crystal, symmetry, system, functional, volume per atom [A^3/atom], experiment
3C-SiC, F-43m, -, PET-MAD-S 1.6 (machine-learned potential), 10.3, volume 10.35 Å³/atom (diffraction)
Pb3Cd2Se5 (lead cadmium selenide), "C2/m, #12", +2% (001) biaxial strain, MACE-MPA-0 (machine-learned potential), 28.3, -
LuMn4Cu3O12, Im-3, -, PBE+U, 10.1, -
Ge2BiSb3S8, "R3m, #160", -, rev-vdW-DF2, 23.5, -